Experimentally, Ta2N (hexagonal, P63/mmc) has a resistivity of 263 μΩ cm. hexagonal Ta2N in P-31m was studied in r2SCAN meta-GGA, where its phonon-limited resistivity at 300 K equals 29.5 μΩ cm.
Na5Li3Nb8O24 in R3 (nonmagnetic calculation) was studied in r2SCAN meta-GGA, where its calculated band gap equals 3.64 eV.
As measured, SnSe (Pnma) has a refractive index of 3.8 (at 589 nm). Within r2SCAN, of the electrons alone, at long wavelengths, beta-SnSe in Cmcm is found to have a birefringence of 1.521 and a refractive index of 4.690.
Within a constant relaxation time in r2SCAN with spin-orbit coupling, K3Au3Sb2 in R-3m (temperature: 600, doping: 19) is found to have a Seebeck coefficient with 10¹⁹ electrons per cm³ at 600 K from the bands alone of -290 μV/K and a Seebeck coefficient with 10¹⁹ holes per cm³ at 600 K from the bands alone of 352 μV/K.
Within HSE06 hybrid DFT, KScOF2 in P4/mmm is found to have a calculated least direct gap of 5.61 eV.
Within r2SCAN meta-GGA, Y5Pt3 in P4/ncc is found to have a density of 8.68 g/cm³, an energy above competing phases of -2 meV/atom, a cohesive energy of 5.79 eV/atom and a states at Fermi level of 0.75 per eV per atom.
Sr5Mg6Hg4P10 in C2/m was studied in r2SCAN meta-GGA, where its hole mass in the heaviest direction equals 0.98 mₑ, its holes' distance to the next band at their edge equals 0.03 eV, its electrons' least distance to the next band, among the states near their edge equals 0.00 eV and its mean mass of the heavier carrier equals 0.46 mₑ.
Experiment gives BeGeN2 (Pmc21) a band gap of 4.9 eV (powder, diffuse reflectance). BeGeN2 in Pm was studied in HSE06 hybrid DFT, where its calculated band gap equals 4.83 eV.
Nb3As2Se5 in Pm-3m was studied in r2SCAN meta-GGA, where its volume equals 19.2 Å³ per atom.
Within r2SCAN+rVV10, Na3SbTe3 in P213 is found to have a magnetic moment of 0.00 μB per atom.
Within G0W0 with the Bethe-Salpeter equation (from r2SCAN), ZnC2PH6Cl in Cmc21 (remark: estimated for the indirect exciton, with the direct one at 4.00 eV) is found to have a calculated optical gap by G0W0 and the Bethe-Salpeter equation of 3.90 eV.
TiBeB in Imma was studied in PBEsol, harmonic, where its lowest optical phonon at Γ (negative if imaginary) by PBEsol equals 277 cm⁻¹, its highest phonon at Γ without the LO shift by PBEsol equals 908 cm⁻¹, its lowest phonon among the waves that double the cell (negative if imaginary) by PBEsol equals 58 cm⁻¹, its most imaginary phonon (negative, or 0 if there is none) by PBEsol equals 0 cm⁻¹, its top of the phonon spectrum by PBEsol equals 911 cm⁻¹ and its mean phonon frequency by PBEsol equals 474 cm⁻¹.
SrHgBi in P3m1 (nonmagnetic calculation) was studied in r2SCAN meta-GGA, where its volume equals 32.9 Å³ per atom.
Experiment gives Bi2FeCrO6 (alloy, R3c) a band gap of 2.7 eV (film, optical transmission). Bi2FeCrO6 in R3 was studied in HSE06 hybrid DFT, where its calculated least direct gap equals 2.65 eV.
When LaH2 (Fm-3m) is measured, the plasma energy is 3.88 eV (film, ellipsometry). fluorite-type LaH2 in Fm-3m was studied in r2SCAN meta-GGA, where its phonon-limited resistivity at 300 K along the best direction in r2SCAN equals 21.12 μΩ cm, its ratio of the highest to the lowest resistivity by direction in r2SCAN equals 1, its phonon-limited resistivity at 77 K by Ziman's formula in r2SCAN equals 3.68 μΩ cm, its rise of the phonon-limited resistivity with temperature at 300 K in r2SCAN equals 0.39 % per K, its Drude lifetime of the electrons at 300 K in r2SCAN equals 14.7 fs and its plasma energy in r2SCAN equals 3.97 eV.
Within time-dependent LDA, Li4EuP2 in R-3m is found to have a main peak of electron energy loss by TDDFT of 14.6 eV.